| Formula | Space group | Case | expt. | Method | Remark | Result |
|---|---|---|---|---|---|---|
| Zr2SnGeO8 | Cmm2 | - | - | GGA-PBEsol | - | mass density 5.901 g/cc; mean distance to the closest neighbouring atom 1.984 angstrom; a 6.670 angstrom; unit-cell edge length b 6.691 angstrom; c-axis length 6.328 angstrom; average Zr-site bond length (6 nearest neighbors) 2.093 angstrom |
| 6H-SiC | - | - | - | non-SCC DFTB (tight binding) | - | ΔE relative to R3m -1.79 meV atom⁻¹ |
| alpha-BeCl2 | Ibam | - | volume = 22.58 Å³/atom (diffraction) | MACE-MPA-0+D3(BJ) (machine-learned potential) | - | V/N 22.6 Å3/atom |
| TiSiC2 | P63mc | - | - | HSE03 | - | computed direct band gap 1.508 eV |
| Rb2PtC2 | P-3m1 | on the lattice of K2PtC2 | - | GGA-PBE | - | lowest zone-center optical phonon frequency (negative if imaginary) 43.74 cm⁻¹ |
| Ca2GeO4 | Pbam | - | - | SCAN | - | hole effective mass (harmonic mean over directions) 1.950 m0 |
| Cs4Au6S5 | P31m | - | volume = 32.04 Å³/atom (diffraction) | PET-OMat-S (machine-learned potential) | - | V/N 36.1 Å3/atom |
| LuLaTa2O8 | P2 | - | - | GGA-PBE | - | enthalpy of formation -3.23 eV/atom |
| Cu2NiO4 | Imma | -1.5% equibiaxial strain in (001), other strain components zero | - | PW91 | - | D(E) averaged from about 0.4 eV below to about 0.4 eV above E_F 0.683 states/eV per atom; strain-induced change in total energy 4.651 meV atom⁻¹; avg. in-plane stress (+ = tension) -5.300 GPa |
| Nb5MoC3As3 | P3m1 | - | - | PET-MAD-S 1.6 (machine-learned potential) | - | elastic tensor component C44 104.6 GPa; Poisson's ratio (Voigt–Reuss–Hill average) 0.296; v_L (polycrystal) 6.358 km s⁻¹; speed of sound (shear waves, polycrystal) 3.424 km s⁻¹; Debye characteristic temperature from elastic data 471.2 K |
| Na2LaYO4 | C2/m | -2% uniaxial strain along [100] | - | LDA (VWN) | - | computed direct band gap 4.073 eV |
| Mg2HfZrO6 | P4/mmm | - | - | GGA-PBE | - | computed direct band gap 1.109 eV |
| HfZr3C4 | Pm-3m | - | - | GGA-PBEsol | - | Poisson's ratio (Voigt–Reuss–Hill average) 0.207; v_L (polycrystal) 7.601 km s⁻¹; speed of sound (shear waves, polycrystal) 4.621 km s⁻¹; Debye characteristic temperature from elastic data 653.1 K |
| TaC | P63/mmc | - | - | GGA-PBEsol | - | D(E) averaged from about 0.2 eV below to about 0.2 eV above E_F 0.440 states/eV per atom |
| Ta5NbC6 | Pmmm | - | - | PET-MAD-S 1.6 (machine-learned potential) | - | V/N 11.1 Å3/atom |
| ScAlO3 | Cm | uniaxially strained by -1.6% along [100] | unstrained ScAlO3 (Pnma): volume = 9.30 Å³/atom (283 K, diffraction) | rigid-ion Morse (force field) | - | V/N 10.5 Å3/atom |
| WP | Fm-3m | - | - | r²SCAN | - | D(E) averaged from about 0.2 eV below to about 0.2 eV above E_F 0.986 states/eV per atom; mean Fermi velocity ⟨v_F⟩ 5.539 10⁵ m/s |
| TiMoN2 | P63/mmc | -2% isotropic strain within the (0001) plane | - | GGA-PBE | without LO-TO splitting | top zone-centre optical mode 613 cm⁻¹ |
| TaNb5Bi6 | Cm | - | - | GGA-PBE | - | computed bandgap energy 0.00 eV |
| TiVCN | P4/mmm | - | - | LAK | - | enthalpy of formation -1.12 eV/atom |
| L12 Ni3Al | - | - | saturation moment per atom = 0.0575 μB (L12) | r²SCAN | - | total magnetic moment per atom 0.23 Bohr magnetons per atom |
| zinc-blende GaN | - | pressure: 3 GPa | GaN (cubic, F-43m) at ambient pressure: band gap = 3.3 eV | mBJ | - | computed bandgap energy 2.81 eV |
| NiTa2O6 | P-1 | +2% biaxial strain in the (001) plane | - | GGA-PBEsol | doubtful | hole effective mass (harmonic mean over directions) 4.169 m0 |
| InGaSe2 | P-6m2 | - | - | optB88-vdW | - | V/N 28.0 Å3/atom |